DFT results

According to PET-MAD-S 1.6 (machine-learned potential), HfZr3Se8 (space group P-4m2) (at 1 GPa) has a volume of 24.1 Å³/atom.
At the PBE+U level, orthorhombic Rb2NiSn2O6 (space group C2221) shows a volume of 19.7 Å³/atom.
At the GFN1-xTB (tight binding) level, rhombohedral ordered AlP0.5As0.5 (space group R3m) shows a volume of 21.4 Å³/atom.
At the GGA-PBEsol level, tetragonal YTaO4 (space group P-4m2) (at 10 GPa) shows a volume of 10.7 Å³/atom. In the lab, YTaO4 (P2/c) at ambient pressure shows a volume of 12.22 Å³/atom (diffraction).
According to SevenNet-l3i5 (machine-learned potential), HgBa2MnO4 (space group P4/mmm) has a B_0 of 31 GPa.
At the GFN1-xTB (tight binding) level, monoclinic TiSi2N4 (space group Cc) (on the lattice of GeSi2N4) shows a calculated direct gap E_g,dir of 1.020 eV.
At the revPBE level, AgZrS2 (space group R3m) shows a heat of formation of -0.89 eV atom⁻¹.
At the GGA-PBE level, monoclinic CsLiH4SO5 (space group Cm) (-3% biaxial strain in the (001) plane) (remark: without LO-TO splitting) shows an ω_max(Γ) of 3316 cm⁻¹.
According to DFT-LDA, Li3Bi (space group P63/mmc) has an elastic modulus C33 of 73.71 GPa, an elastic modulus C44 of 15.28 GPa, a Poisson's ratio (Voigt–Reuss–Hill average) of 0.179, a longitudinal acoustic velocity (polycrystalline average) of 3.545 km s⁻¹, a transverse wave speed c_T in a polycrystalline solid of 2.217 km s⁻¹ and a Debye temperature (elastic) of 269.0 K.
According to GGA-PBE, hexagonal GaN (space group P63/mmc) has a softest optical mode frequency at q = 0 (negative if unstable) of -354.6 cm⁻¹.
At the DFT-LDA level, monoclinic ordered Sn0.5Si0.5O2 (space group P21/c) shows a directional harmonic mean hole mass ⟨1/m_h*⟩⁻¹ of 1.468 m_0.
At the DFT-LDA level, rock-salt LaTe (space group Fm-3m) shows a density of states within about 0.2 eV of the Fermi energy of 0.555 states/eV per atom and an average electron speed at the Fermi level of 8.507 10⁵ m/s.
According to PET-MAD-S 1.6 (machine-learned potential), trigonal Ga5InN6 (space group P3m1) (-0.5% biaxial strain in the (0001) plane) has a strain energy of 0.706 meV atom⁻¹ and a mean in-plane stress σ_∥ (positive = tensile) of -1.927 GPa.
According to DFT-LDA, tetragonal ordered Mg0.5Zn0.5O (space group P-4m2) (-2% biaxial strain in the (001) plane) has a softest optical mode frequency at q = 0 (negative if unstable) of 173.6 cm⁻¹, a one-third of the trace of the high-frequency dielectric tensor of 3.694, an isotropically averaged refractive index n(λ → ∞) of 1.922 and a birefringence Δn (n_e − n_o) of -0.034.
According to r²SCAN, tetragonal ordered Zr0.75Ti0.25N (space group P4/mmm) has a lattice parameter along the a axis of 3.198 Å, a lattice parameter c of 9.025 Å, a calculated density of 6.793 g/cm³ and a mean NN distance of 2.204 Å.
At the MACE-MPA-0 (machine-learned potential) level, tetragonal perovskite BaTiO3 (+1% uniaxial strain along [100], other dimensions held) shows a strain energy of 1.046 meV atom⁻¹ and a σ_uniaxial (tensile > 0) of 2.456 GPa.
According to GGA-PBEsol, monoclinic Ca2SiO4 (space group P21/c) (-3% uniaxial strain along [100]) has a strain energy of 4.482 meV atom⁻¹ and a σ_uniaxial (tensile > 0) of -3.359 GPa.
According to r2SCAN+rVV10, monoclinic ordered GeSb2Se0.5Te3.5 (space group Cm) has a minimum first-shell distance around Te of 2.809 Å and a distance from tellurium to the furthest atom in its first coordination sphere of 3.325 Å.
At the r²SCAN level, K4SnS4 (space group P-43m) (remark: doubtful: it includes the strain energy of another functional's geometry) shows a heat of formation of -1.16 eV atom⁻¹.
At the SevenNet-l3i5 (machine-learned potential) level, RuNi2Sn (space group Fm-3m) shows an elastic modulus C11 of 174.1 GPa, an elastic modulus C12 of 193.6 GPa and an elastic modulus C44 of 63.48 GPa.
According to GGA-PBEsol, hexagonal Ca3BPO3 (space group P63/mmc) has a volume of 16.1 Å³/atom.
At the r²SCAN level, rocksalt AgBr (at 3 GPa) shows a lattice parameter along the a axis of 5.675 Å, a calculated density of 6.823 g/cm³, a mean NN distance of 2.838 Å, a minimum first-shell distance around Br of 2.838 Å, a distance from bromine to the furthest atom in its first coordination sphere of 2.838 Å and a (V − V_0)/V_0 of -5.484 %. As measured, AgBr (Fm-3m) at ambient pressure has a density of 6.32 g/cm³. As measured, AgBr (cubic, Fm-3m) at ambient pressure has a = 5.78 Å.
At the GGA-PBEsol level, tetragonal ordered Cd0.5Hg0.5S0.5Te0.5 (space group P4/mmm) (at 1.5 GPa) shows a volume of 23.4 Å³/atom.
According to r²SCAN, Co4NiSi10 (space group R-3m) (+2.4% biaxial strain in the (10-10) plane) has a density of states within about 0.4 eV of the Fermi energy of 0.273 states/eV per atom, a strain energy of 13.89 meV atom⁻¹ and a mean in-plane stress σ_∥ (positive = tensile) of 7.176 GPa.